First-principles data

Q: What does DFT-PBEsol give for the point defect Vac(Sc) (q = 0) (site 2 of 2) in Sc5In3N8 (space group Pmmm) (32 atoms/cell)?
A: The calculated largest energy gap near the Fermi level is 0.901 eV and the calculated E_LUMO − E_HOMO is 0.000 eV.

Task: estimate the DFT-PBEsol result for the ZrTaW2C4(010) surface (space group P21/m) (7.8-Å-thick slab).
Answer: surface energy γ 3.19 J m-2

Task: estimate the HISS result for the SnZrS3(010) surface (space group Pnma) (7.4-Å-thick slab).
Answer: EA 4.20 eV

Q: What does r2SCAN+SOC give for the point defect Ag(Zn) (site 1 of 4) in Hg3Zn4Te7 (space group Cm) (substituted fraction x = 1/12) (remark: doubtful: it includes the strain energy of another functional's geometry)?
A: The substitutional energy is 0.99 eV.

Q: What does DFT-PBEsol give for the point defect Pd(Au) (next to 7 Au and 3 In) in Au7In3 (space group P-3c1) (substituted fraction x = 1/42) (remark: doubtful)?
A: The substitutional energy is -0.55 eV.

In the lab, undoped Ag2GeS3 (Cmc21) shows a band gap of 1.98 eV (optical absorption edge).
Q: What does DFT-r2SCAN give for the point defect B(Ge) in Ag2GeS3 (space group Cmc21) (substituted fraction x = 1/6)?
A: The calculated largest energy gap near the Fermi level is 0.991 eV and the calculated E_LUMO − E_HOMO is 0.000 eV.

Q: What does DFT-PBEsol give for the point defect Vac(Hf) (q = 0) in HfIrGe (space group Pnma) (24-atom cell, μi = μi(pure element))?
A: The formation energy is 3.09 eV.

Q: What does AM05 give for the BaMg2Ga6(100) surface (space group Immm) (6.5-Å-thick slab) (remark: doubtful: it includes the strain energy of another functional's geometry)?
A: The surface energy γ is 0.83 J m-2.

Task: estimate the r2SCAN+SOC result for the point defect Vac(Cd) (q = 0) (site 1 of 4) in Cd8STe7 (space group Amm2) (32-atom cell, μi = μi(pure element)) (remark: doubtful: it includes the strain energy of another functional's geometry).
Answer: formation energy 2.66 eV

Q: What does MACE-MPA-0 (machine-learned potential) give for Zr2TiCo2Si3 (space group Cmc21)?
A: The V/N is 14.9 Å³/atom.

Q: What does DFT-r2SCAN give for Sr2Ca6Si3Ge (space group Pm)?
A: The V/N is 29.1 Å³/atom.

Task: estimate the DFT (LDA) result for the point defect Al(Pt) in a sheet of platinum diselenide (substituted fraction x = 1/12) (remark: doubtful: it includes the strain energy of another functional's geometry).
Answer: substitutional energy -1.03 eV